First-principles data

Compound; Symmetry; System; Theory; Remark; Result; measured
C3S (Ca₃SiO₅); I4/mcm; -; DD-r2SCANH; -; calculated Eg 7.38 eV; -
(0001) Pt₃SnBi₅ surface; P31m; -; r²SCAN; on the Sn side of (0001), C nearest to Bi, O to Bi and Sn; adsorption energy ΔE_ads of CO₂ dissociated into neighboring fragments, calculated with r2SCAN 2.06 eV; -
MgP₂; Pna2₁; niobium replacing phosphorus; the study of a defect (r2SCAN, against HSE06's band edges); -; "formation energy of the defect with the Fermi level at mid-gap, under growth conditions that favour it 4.69 eV; formation energy of the defect on its preferred site (Fermi level at midgap, most favourable chemical potentials) 4.69 eV"; -
Mg₃Ga₂Se₆; R3; -; r²SCAN; -; "ε_STH − ε_VBM 0.79 eV; EST(h⁺) 0.259 eV"; -
Ti₅VC₆; C2/m; -; LDA; -; net spin moment 0.00 Bohr magnetons per atom; -
YCu₄Si₃; P4/mmm; -; r²SCAN; -; formation energy of the most stable exchange antisite pair 1.22 eV; -
Ti₈Si; I4/mmm; -; r²SCAN; -; "D_calc 4.61 g/cc; energy above the lowest-energy combination of other phases 78 meV per atom; cohesive energy 4.84 eV/atom; total density of states (TDOS) at EF 1.28 per eV per atom"; -
Y₃ScO₆; R3̄; -; derived from a search for surface states (r2SCAN); may differ on a face or cut of like energy; surface-to-bulk band gap ratio (semilocal DFT) 60 %; -
PmIr₂P₂; P4/nmm; -; RPBE; −0.62 eV and −0.45 eV on other faces; DFT-RPBE adsorption energy E_ads of H -0.37 eV; -
(021) La₄NiO₈ surface; Cmmm; spin-unpolarized; r2SCAN+U+rVV10; -; surface energy per unit area 1.06 J/m2; -
Ba₂Ca₄Co₆I₃; P6̄m2; -; r²SCAN; the magnetic order is undecided; "highest magnetic moment on any atom 1.76 μB; μ_0M_s 0.07 T; modulus of the electron spin polarization P(EF) 6 %; FM stabilisation energy against the most favourable competing order 0.0 meV per magnetic atom"; -
ordered Sn₀.₇₅Ge₀.₂₅O₂; Immm; interstitial magnesium; the study of a defect (r2SCAN, against HSE06's band edges); -; "formation energy of the defect with the Fermi level at mid-gap, under growth conditions that favour it -0.14 eV; ΔEf of the interstitial (EF at mid-gap, μ of the pure element) -3.71 eV"; -
(100) Tb₄Rh₇As₆ surface; Im3̄m; -; r²SCAN; -; surface energy per unit area 1.49 J/m2; -
(101̄0) Hf₂GaN surface; P6₃/mmc; -; r²SCAN; -; WF 3.69 eV; -
(201) Nb₃Ge₂ surface; P4/mbm; slab: large; r²SCAN; -; DFT-r2SCAN adsorption energy of atomic hydrogen -1.09 eV; -
NaGe₂N₃; Cmc2₁; -; r²SCAN; -; "D_calc 4.78 g/cc; energy above the lowest-energy combination of other phases -124 meV per atom; cohesive energy 4.21 eV/atom"; -
La₁₂Ag₃MgGaGe₃S₂₈; P3; spin-unpolarized; r2SCANh; -; mean atomic volume 23.1 Å3/atom; -
Cu₂HgO₄; I4₁/a; element: Cu; PBEsol+U+V (U and V by linear response); -; fundamental gap from Hubbard-corrected PBEsol (PBEsol+U+V) 0.59 eV; -
Y3GaN2; P63/mmc; (10-10) surface; r²SCAN; on (10−10); kinetic barrier to dissociative adsorption of H₂ gas with the r2SCAN meta-GGA 0 eV; -
Mg₆In₂N; P4/mmm; -; PBEsol; -; calculated Eg 0.00 eV; -
Li₅Ni₃Sn₂O₁₀; P1; neutral oxygen vacancy defect; r2SCAN+U; -; change in total supercell magnetisation on introducing a vacancy 2 μB; -
NaBeAs; P6₃/mmc; -; HSE06; -; calculated Eg 1.99 eV; -
Na₂Zn₁₁Mo₁₂O₄₈; P1; -; r2SCAN+U; -; "D_calc 4.23 g/cc; energy above the lowest-energy combination of other phases 12 meV per atom"; -
Sr₃Pt; Pnma; spin-unpolarized; r²SCAN; -; formation enthalpy -0.54 eV/atom; -
ordered Mg₀.₇₅Cd₀.₂₅Te; P4̄3m; neutral magnesium vacancy defect, under magnesium-rich conditions; r2SCAN+rVV10; -; energy of formation 4.35 eV; -
ZrTa₃Si₄; Pm3̄m; spin-unpolarized; r²SCAN; -; "D_calc 8.88 g/cc; cohesive energy 6.23 eV/atom; total density of states (TDOS) at EF 0.536 per eV per atom"; -
LuRu3B2; P6/mmm; -; r²SCAN; -; mean atomic volume 12.8 Å3/atom; volume = 12.88 Å³/atom (diffraction)
BiAlTeO₆; P312; -; r²SCAN; -; "D_calc 6.81 g/cc; energy above the lowest-energy combination of other phases -12 meV per atom; cohesive energy 4.63 eV/atom"; -
Rh2O3(II)-type iron sesquioxide; Pbcn; -; r2SCAN+U; -; "highest magnetic moment on any atom 3.90 μB; μ_0M_s 0.00 T; FM stabilisation energy against the most favourable competing order -215 meV per magnetic atom"; "Fe2O3 (α, corundum, R-3c): ordered moment = 5 μB (for Fe); Fe2O3 (γ, Fd-3m): saturation magnetisation = 0.5 T (powder, single-domain recording particles)"
ScPt₈; I4/mmm; -; r²SCAN; -; "elongation of the crystal's equilibrium form 1.04; flatness of the Wulff construction 1; relative area of the most exposed facet family in the Wulff construction 55.9 %; mean surface energy of the equilibrium morphology 1.85 J/m2; E_form (5 nm NP) -0.290 eV/atom; sphericity of the equilibrium crystal shape 0.94"; -
Co₅Al₄Si; P4/mmm; -; r²SCAN; the magnetic order is undecided; "highest magnetic moment on any atom 0.73 μB; μ_0M_s 0.18 T; modulus of the electron spin polarization P(EF) 60 %; FM stabilisation energy against the most favourable competing order 1 meV per magnetic atom"; -
(101̄3) ZrMoN₂ surface; P6₃/mmc; -; r²SCAN; -; WF 3.23 eV; -